1. ordered Cd0.25Zn0.75Se in Cm: WC cell volume per atom 24.3 Å^3/atom
2. quicklime (CaO): PET-MAD-S 1.6 (machine-learned potential) cell volume per atom 13.8 Å^3/atom; vs lab value: volume = 13.91 Å³/atom (diffraction)
3. tetragonal yttrium dicarbide, pressurized to 3 GPa: r2SCAN+SOC cell volume per atom 13.6 Å^3/atom; vs lab value: YC2 (I4/mmm) at ambient pressure: volume = 13.95 Å³/atom (diffraction)
4. silver indium telluride chalcopyrite: DFT (LDA) cell volume per atom 31.9 Å^3/atom; vs lab value: volume = 33.02 Å³/atom (diffraction)
5. rock-salt strontia: PET-OMAD-S+D3(BJ) (machine-learned potential) cell volume per atom 16.3 Å^3/atom; vs lab value: volume = 14.99 Å³/atom (diffraction)
6. zinc(II) selenide (ZnSe), +1% strain applied along the [001] axis: Stillinger-Weber (force field) cell volume per atom 22.8 Å^3/atom; vs lab value: unstrained ZnSe (F-43m): volume = 22.76 Å³/atom (diffraction)
7. Y3CuAu2 in P-3m1: DFT-PBEsol cell volume per atom 21.7 Å^3/atom
8. ZrSiC2 in P3m1, -1.2% strain applied along the [11-20] axis: DFT-PBEsol cell volume per atom 13.1 Å^3/atom
9. Ti2CN in P4/mmm, 1 + 1 superlattice: GFN1-xTB (tight binding) cell volume per atom 9.5 Å^3/atom
10. GaBAs2 in I-42d: SevenNet-0 (machine-learned potential) cell volume per atom 18.1 Å^3/atom
11. B2 RuGa in Pm-3m, at 1.5 GPa: DFT-PBE cell volume per atom 13.9 Å^3/atom; vs lab value: RuGa (Pm-3m) at ambient pressure: volume = 13.64 Å³/atom (diffraction)
12. CaWO4 in I41/a: DFT-PBE cell volume per atom 13.5 Å^3/atom; vs lab value: volume = 13.02 Å³/atom (298 K, diffraction)
13. indium monotelluride (InTe) in Fm-3m, pressurized to 3 GPa: DFT (LDA) cell volume per atom 26.7 Å^3/atom; vs lab value: InTe (Fm-3m) at ambient pressure: volume = 29.22 Å³/atom (diffraction)
14. NbRuAgAl in I-4m2: DFT-PBEsol cell volume per atom 15.5 Å^3/atom
15. GaB3As4 in P-43m: PET-OMat-S (machine-learned potential) cell volume per atom 16.3 Å^3/atom
16. C15 YIr2 in Fd-3m: DFT-PBE cell volume per atom 18.1 Å^3/atom; vs lab value: volume = 17.58 Å³/atom (diffraction)
17. TaTiC2 in P4/mmm: DFT-PBE cell volume per atom 10.8 Å^3/atom
18. RuPtAgAl in F-43m: AM05 cell volume per atom 14.6 Å^3/atom
19. aluminum arsenide (AlAs): DFT-PBE cell volume per atom 23.6 Å^3/atom; vs lab value: volume = 22.67 Å³/atom (diffraction)
20. potassium sulphide (K2S) in Fm-3m, pressurized to 6 GPa: PBE+D3 cell volume per atom 27.7 Å^3/atom; vs lab value: K2S (Fm-3m) at ambient pressure: volume = 33.65 Å³/atom (diffraction)
21. chalcopyrite AgInSe2 in I-42d: PET-OMAD-S (machine-learned potential) cell volume per atom 27.3 Å^3/atom; vs lab value: volume = 27.27 Å³/atom (diffraction)
22. dizirconium silicide (Zr2Si) in I4/mcm: DFT-r2SCAN cell volume per atom 19.4 Å^3/atom; vs lab value: volume = 19.39 Å³/atom (diffraction)
23. rock-salt NbC in Fm-3m, at 1.5 GPa: PET-MAD-S 1.6 (machine-learned potential) cell volume per atom 11.3 Å^3/atom; vs lab value: NbC (Fm-3m) at ambient pressure: volume = 11.16 Å³/atom (diffraction)
24. ScAlN2 in P-4m2, +0.75% biaxial strain in the (100) plane: DFT-PBE cell volume per atom 12.7 Å^3/atom
25. Rb4IBr3 in Pm-3m: optB88-vdW cell volume per atom 43.3 Å^3/atom
26. cesium hexachloroplumbate(IV) (Cs2PbCl6) in Fm-3m, +2.4% equibiaxial strain in (001): DFT-PBEsol cell volume per atom 32.2 Å^3/atom; vs lab value: unstrained Cs2PbCl6 (Fm-3m): volume = 31.38 Å³/atom (diffraction)
27. NiAs-type SnCu in P6_3/mmc, -2% strain applied along the [0001] axis: DFT (LDA) cell volume per atom 17.5 Å^3/atom; vs lab value: unstrained SnCu (P63/mmc): volume = 19.33 Å³/atom (diffraction)
28. D022 TaAl3 in I4/mmm: DFT-PBE cell volume per atom 15.9 Å^3/atom; vs lab value: volume = 15.75 Å³/atom (293 K, diffraction)
29. Sb2GaP2As in I-4m2: DFT-PBEsol cell volume per atom 25.5 Å^3/atom
30. ZrTiC in R3m: PET-MAD-S 1.6 (machine-learned potential) cell volume per atom 15.4 Å^3/atom
31. La2BiSb in P4/mmm: DFT-PBEsol cell volume per atom 34.3 Å^3/atom
32. cubic barium fluoride in Fm-3m, pressurized to 5 GPa: PET-OMAD-S (machine-learned potential) cell volume per atom 18.1 Å^3/atom; vs lab value: BaF2 (Fm-3m) at ambient pressure: volume = 19.86 Å³/atom (diffraction)